low-temperature clinopyroxene LiVSi2O6: calculated and measured properties

Volume. Calculations give 10.31 Å³/atom with r²SCAN+U. Measurements give 10.24 Å³/atom (113 K, diffraction).